At the r2SCAN+rVV10 level, tetragonal CsSn2IBr4 (I4/mcm) shows a volume per atom of 36 Å³/atom.

At the r2SCAN level, BaGe3 (I4/mmm) shows a volume per atom of 25 Å³/atom.

According to PBEsol, monoclinic BaThSb2Se2 (Pm) has a volume per atom of 29 Å³/atom.

According to r2SCAN+rVV10, SnSO4 (Pnma) has a volume per atom of 14 Å³/atom. In experiments on it, the volume is 13.87 Å³/atom (diffraction).

At the r2SCAN+rVV10 level, orthorhombic BaPdTlBi (Cmcm) shows a volume per atom of 30 Å³/atom.

According to r2SCAN, LaZn2Ga2 (I4/mmm) has a volume per atom of 19 Å³/atom.

According to r2SCAN, tetragonal AgCuBr2 (P-4m2) has a volume per atom of 26 Å³/atom.

At the PBE level, ZrMnSi (Pnma) shows a volume per atom of 16 Å³/atom.